Computed values

- Mg3SSe2 (Cc, #9): DFT-PBEsol calculated band gap 2.69 eV
- Sn2Zn2As2PSb (P1, #1): DFT (r2SCAN) lattice constant a 5.937 Å, lattice constant b 5.926 Å, lattice constant c 7.243 Å, density 5.354 g/cm³, mean distance to the nearest neighbour 2.471 Å, mean distance from As to its 4 nearest neighbours 2.562 Å
- Hf2CSn (R-3m, #166), neutral C vacancy (V_C), 28-atom cell, from the pure elements: PET-OMat-S (machine-learned potential) formation energy 3.27 eV
- TlCaSbCl6 (P312, #149), (11-20) facet, 7.0 Å film: DFT-PBEsol ionization energy 6.75 eV
- SnHf2S6, neutral S vacancy (V_S) in a sheet, 36-atom cell, from the pure elements: hybrid DFT (HSE06) formation energy 1.65 eV
- MoNb2 (I4/mmm, #139), (001) facet, 14.6 Å film: DFT (r2SCAN) density of states within about 0.2 eV of the Fermi level 0.915 states/eV per atom
- La8PtAs3Te4 (R-3m), Se substituting for Te (site 1 of 2), 1 in 8: PET-OMAD-S (machine-learned potential) substitution energy -0.63 eV
- ordered Ga0.25Al0.75As (Cm, #8), neutral Al on the As site (Al_As) (site 1 of 8), 32-atom cell, from the pure elements: PET-OMat-S (machine-learned potential) formation energy 3.29 eV
- AlFeMn (P4/nmm, #129), (101) facet, 10.7 Å film: MVS (remark: doubtful) work function 4.02 eV
- TaNb4Mn5 (P4/mmm), (101) surface, 11.9 Å film: DFT (r2SCAN) surface energy 3.46 J/m²
- Ga2La2Mg (P4/mbm, #127), Zn-on-Ga substitution (Zn_Ga), 1 in 12: hybrid DFT (HSE06) substitution energy 0.69 eV
- ScCuOS (R-3m), (11-20) surface, 3.6 Å film: DFT (LDA) ionization energy 5.17 eV
- MnCa2Br6, Te-on-Br substitution (Te_Br) (next to 2 Ca and 1 Mn) in a sheet, 1 in 18: hybrid DFT (HSE06) (remark: doubtful) ionization energy 6.64 eV
- V3Mo2Pd (P4/mmm): hybrid DFT (HSE06) (remark: doubtful: it includes the strain energy of another functional's geometry) formation energy -0.14 eV per atom
- CrSb3Se6S2 (C2/m, #12): revTPSS magnetic moment 0.17 μB per atom
- lanthanum indate (P6_3/mmc, #194): DFT (r2SCAN) formation energy -2.77 eV per atom
- Ag3CuPt6Ti2 (Cm, #8): r2SCAN+SOC density of states within about 0.4 eV of the Fermi level 0.421 states/eV per atom, energy of mixing from TiPt3Ag2 and TiPt3Cu2 in the Cmmm structure 15.82 meV/atom
- GaNbHf2, slab model of the (110) surface, about 7 Å thick, with In for the outermost Ga: DFT-PBEsol mean distance to the nearest neighbour 2.852 Å, height between the outermost atoms 5.883 Å, distance from a replaced site to the nearest atom of the rest of the film 2.959 Å
- In4Pd3Ir (P4/mmm, #123), neutral Pd on the In site (Pd_In) (next to 6 In, 4 Ir and 4 Pd), 32-atom cell: DFT (r2SCAN) density of states within about 0.4 eV of the Fermi level 0.349 states/eV per atom
- strontium stannate (Cmcm, #63), (110) facet, 12.2 Å film: DFT (r2SCAN) ionization energy 5.04 eV; vs experiment: SrSnO3 (Pnma): ionisation energy 8.024 eV (film, 11 nm, in situ UPS)
- Ru3Nb5 (P4/mmm, #123): WC density of states within about 0.2 eV of the Fermi level 1.196 states/eV per atom
- AuAg3Se2 (R32, #155), (10-10) facet, 4.2 Å film: hybrid DFT (HSE06) electron affinity 3.51 eV
- SrSe3 (P-421m): AM05 volume 25.7 Å³ per atom
- NiPtTi2Si2 (R3m, #160): DFT (r2SCAN) lattice constant a 4.037 Å, lattice constant c 19.82 Å